PW91 gives HfZr3Si4 (Pmm2) a density of electronic states g(E) within roughly 0.2 eV on either side of the Fermi level of 0.414 states/eV per atom. GGA-PBE gives Ba2BiTaO6 (R-3) (+2% uniaxial strain along [1-100], other dimensions held) (remark: doubtful: the cells may differ in a second way, such as a distortion that only some of them made, so their differences needn't come from the stated change) a hole eff. mass (directional harmonic avg.) of 0.452 m0, a strain energy of 3.122 meV atom⁻¹ and a σ (uniaxial, tension positive) of 3.663 GPa. GGA-PBEsol gives cotunnite-type calcium difluoride a V/N of 12.2 Å³ per atom. When CaF2 (Fm-3m) is measured, the volume is 13.59 Å³/atom (diffraction). GGA-PBEsol predicts that monoclinic SnCdSi2O6 (#15) (in the SnZnSi2O6 lattice) has a computed direct band gap of 2.886 eV.